At the DD-r2SCANH level, Mg₂AuAlTe₄ (No. 121) shows a calculated bandgap energy of 2.29 eV.

At the DFT (r2SCAN) level, Cu2SiP2 (I-42d) shows a calculated bandgap energy of 0.00 eV.

According to DFT (r2SCAN), CoPd₅ (No. 189) (spins up-up-down) has a calculated bandgap energy of 0.00 eV.

According to DFT (r2SCAN), Y₅HfZn₆ (No. 71) has a calculated bandgap energy of 0.00 eV.

According to hybrid DFT (HSE06), Cu₂ZnGa₂S₅ (No. 8) (+2.4% biaxial strain in the (010) plane, other dimensions held) has a calculated bandgap energy of 1.51 eV.

According to HSE06@PBE, a freestanding sheet of Sb₂S₃ (+1.6% uniaxial strain along a shortest lattice vector) has a calculated bandgap energy of 1.89 eV.

At the r2SCAN+D3(BJ) level, SnPt3Se8 (C2/m) shows a calculated bandgap energy of 0.35 eV.

According to DFT (r2SCAN), BePb₃S₂Se₂ (No. 160) has a calculated bandgap energy of 1.14 eV.

According to hybrid DFT (HSE06), V₃Hf₂Ta₃C₈ (No. 10) has a calculated bandgap energy of 0.00 eV.

At the MVS level, GaSbO₄ (No. 12) shows a calculated bandgap energy of 2.67 eV.

At the rev-vdW-DF2 level, HfNiGa (No. 189) (+3% biaxial strain in the (0001) plane) shows a calculated bandgap energy of 0.00 eV.

According to hybrid DFT (HSE06), Pb3Sb2O8 (C2/m) (-3% biaxial strain in the (001) plane) has a calculated bandgap energy of 3.12 eV.

According to hybrid DFT (HSE06), Ta₃CrAl₂C₂ (No. 156) (+1% biaxial strain in the (0001) plane) has a calculated bandgap energy of 0.00 eV.

At the HSE06+D3(BJ) level, InTeF (P-1) shows a calculated bandgap energy of 1.63 eV.

According to HSE06+D3(BJ), HfSnS₃Se (No. 8) (-0.8% uniaxial strain along [010]) has a calculated bandgap energy of 0.51 eV.

According to DFT (PBEsol), NiV₂MoO₆ (No. 146) (remark: not the ground state) has a calculated bandgap energy of 0.00 eV.

At the DFT (PBEsol) level, YGe₂ (No. 63) shows a calculated bandgap energy of 0.00 eV. Measurements on YGe2 (phase not stated) find a band gap of 0 eV (a metal, no gap).

At the GW (G₀W₀@HSE06) level, CdPb₄S₅ (No. 139) (+2% uniaxial strain along [100]) shows a calculated bandgap energy of 1.26 eV.

According to N12, Cd₂CoHgTe₄ (No. 25) (remark: doubtful: the gap is so narrow that the bands may be crossed or inverted) has a calculated bandgap energy of 0.13 eV.

At the DD-RSH-CAM level, ordered Mg₀.₅Zn₀.₅S₀.₈₇₅Se₀.₁₂₅ (No. 156) (+3% biaxial strain in the (10-10) plane, other dimensions held) shows a calculated bandgap energy of 3.38 eV.

According to hybrid DFT (HSE06), CsB₃S₅ (No. 1) (+3% uniaxial strain along [100]) has a calculated bandgap energy of 3.54 eV.

At the hybrid DFT (HSE06) level, Mg₂YAsO₆ (No. 146) shows a calculated bandgap energy of 5.75 eV.

According to DFT (PBEsol), Y3Au2Mg3 (P-62m) (on the lattice of Y3Au2Ag3) has a calculated bandgap energy of 0.00 eV.

At the DFT (LDA) level, Sc₅CoGa₄ (No. 123) (-3% biaxial strain in the (001) plane, other dimensions held) shows a calculated bandgap energy of 0.00 eV.

According to hybrid DFT (HSE06), LaYZn₂Ga₂ (No. 164) has a calculated bandgap energy of 0.00 eV.

According to hybrid DFT (HSE06), Al₃PAsSb (No. 156) (on the lattice of Ga3PAsSb) has a calculated bandgap energy of 1.01 eV.

According to HSE12, CuGaSTe (No. 160) has a calculated bandgap energy of 0.85 eV.

At the r2SCAN0 level, Zn5In2S8 (I-4m2) shows a calculated bandgap energy of 3.64 eV. Experiment gives Zn5In2S8 (P3m1) a band gap of 2.88 eV (powder, diffuse reflectance).

At the HSE06@PBE level, KLaZrSnO₆ (No. 82) (+2% biaxial strain in the (110) plane) shows a calculated bandgap energy of 5.57 eV.

According to HISS, Hf₅C₄O (No. 166) has a calculated bandgap energy of 0.00 eV.

At the hybrid DFT (HSE06) level, Y2MnPt4As3 (P-4m2) shows a calculated bandgap energy of 0.00 eV.

At the rev-vdW-DF2 level, ordered Hf₀.₅Zr₀.₅O₂ (No. 115) shows a calculated bandgap energy of 4.32 eV.